We ran PET-OMat-S (machine-learned potential) on Ti3Sn (Pm-3m) (+0.8% biaxial strain in the (001) plane) (remark: without LO-TO splitting) and found that its highest phonon wavenumber at q = 0 (without LO–TO splitting) is 244 cm^-1.

We ran evGW0@PBEsol on NaLaScNbO6 (R3) and found that its theoretical band-gap energy is 6.4 eV.

We ran r2SCAN-L on IrGe (P2_13) and found that its V/N is 15 Å^3/atom. Experiment gives IrGe (Pnma) a volume of 15.37 Å³/atom (diffraction).

When GeAs2S2Te2 (R3m) is calculated with vdW-DF3-opt1, the formation energy per atom is -0.1 eV atom⁻¹.

When CdZnHg2SeTe3 (Cm) is calculated with r²SCAN, the formation energy per atom is -0.4 eV atom⁻¹.

When CaBi (P6_3/mmc) (+1.6% biaxial strain in the (0001) plane) is calculated with r2SCAN+SOC, the near-Fermi-level density of states (DOS, window half-width ≈ 0.2 eV) is 0.318 states/eV per atom, the average Fermi velocity is 7.576 10⁵ m/s and the ⟨σ∥⟩ (tension positive) is 1.222 GPa.

When K3VS2Se2 (Cmm2) is calculated with PBEsol (remark: doubtful), the mh* (harmonic average over directions) is 6.617 mₑ.

When LuTaO4 (I-4m2) is calculated with LDA, the mh* (harmonic average over directions) is 2.533 mₑ.

We ran HSE06+D3(BJ) on Sc2Sb2S3Te3 (R-3m) and found that its theoretical band-gap energy is 0.0 eV.

When Pb3SnS2Se2 (Cmmm) is calculated with optPBE-vdW (remark: without LO-TO splitting), the highest phonon wavenumber at q = 0 (without LO–TO splitting) is 207 cm^-1.

We ran MS2 on ScRuNiSn (F-43m) and found that its V/N is 16 Å^3/atom.

We ran HSE06 on Y2CN2O2 (P-3m1) (-3% biaxial strain in the (0001) plane) and found that its theoretical lowest direct bandgap is 5.367 eV.